Simulation summary

Calculations on BaRh3Zn2 (space group P6/mmm) with PBEsol yield a single-crystal elastic constant C33 of 223.8 GPa, a single-crystal elastic constant C44 of 57.10 GPa, a ν_VRH of 0.320, a vL (polycrystal) of 4.610 km s⁻¹, an aggregate shear-wave velocity VS of 2.372 km s⁻¹ and a Debye temperature from elastic constants of 304.0 K.
With PBEsol, we obtain for Ta5Mo4 (space group #139) a single-crystal elastic constant C33 of 412.4 GPa, a single-crystal elastic constant C44 of 79.26 GPa, a ν_VRH of 0.329, a vL (polycrystal) of 5.011 km s⁻¹, an aggregate shear-wave velocity VS of 2.528 km s⁻¹ and a Debye temperature from elastic constants of 331.5 K.
Calculations on Be2GeSiAs4 (space group I-4) with PBEsol yield a single-crystal elastic constant C33 of 134.6 GPa, a single-crystal elastic constant C44 of 67.40 GPa, a highest phonon frequency at q = 0 for the cell used in the calculation of 558.6 1/cm, a ν_VRH of 0.216, a vL (polycrystal) of 5.820 km s⁻¹ and an aggregate shear-wave velocity VS of 3.501 km s⁻¹.
With PBEsol, we obtain for RbLiCdTe2 (space group #119) a single-crystal elastic constant C33 of 33.25 GPa, a single-crystal elastic constant C44 of 7.51 GPa, a ν_VRH of 0.279, a vL (polycrystal) of 2.665 km s⁻¹, an aggregate shear-wave velocity VS of 1.476 km s⁻¹ and a Debye temperature from elastic constants of 155.6 K.
Calculations on CaLaCo4Ge4 (space group #123) with PBEsol yield a single-crystal elastic constant C33 of 156.8 GPa, a single-crystal elastic constant C44 of 77.81 GPa, a ν_VRH of 0.261, a vL (polycrystal) of 5.296 km s⁻¹, an aggregate shear-wave velocity VS of 3.013 km s⁻¹ and a Debye temperature from elastic constants of 394.9 K.
With PBEsol, we obtain for Cr2Pd2C (space group #166) a single-crystal elastic constant C33 of 430.6 GPa, a single-crystal elastic constant C44 of 89.51 GPa, a ν_VRH of 0.299, a vL (polycrystal) of 6.275 km s⁻¹, an aggregate shear-wave velocity VS of 3.361 km s⁻¹ and a Debye temperature from elastic constants of 495.1 K.
Calculations on Ru7Ir3 (space group #187) with HSE06 yield a single-crystal elastic constant C33 of 741.0 GPa, a single-crystal elastic constant C44 of 150.8 GPa and a ν_VRH of 0.276.
Calculations on Ca2Pd6Sn (space group P-3m1) with PBEsol yield a single-crystal elastic constant C33 of 150.7 GPa, a single-crystal elastic constant C44 of 12.95 GPa, a ν_VRH of 0.405, a vL (polycrystal) of 4.133 km s⁻¹, an aggregate shear-wave velocity VS of 1.652 km s⁻¹ and a Debye temperature from elastic constants of 210.6 K.
With PBEsol, we obtain for Mg2InN (space group P63/mmc) a single-crystal elastic constant C33 of 101.8 GPa, a single-crystal elastic constant C44 of 4.71 GPa and a ν_VRH of 0.332.
With r2SCAN, we obtain for Mo4Co3 (space group #191) a single-crystal elastic constant C33 of 594.1 GPa, a single-crystal elastic constant C44 of 120.3 GPa, a ν_VRH of 0.313, a vL (polycrystal) of 6.637 km s⁻¹, an aggregate shear-wave velocity VS of 3.461 km s⁻¹ and a Debye temperature from elastic constants of 488.9 K.
With PBEsol, we obtain for copper indium selenide (space group #121) a single-crystal elastic constant C33 of 31.01 GPa, a single-crystal elastic constant C44 of 4.48 GPa and a ν_VRH of 0.324. In experiments on CuInSe2 (I-42d), the Poisson's ratio is 0.35 (polycrystal, 295 K, from pulse-echo speeds of sound).
With HSE06, we obtain for V4C3Si (space group #194) a single-crystal elastic constant C33 of 433.7 GPa, a single-crystal elastic constant C44 of 205.9 GPa and a ν_VRH of 0.254.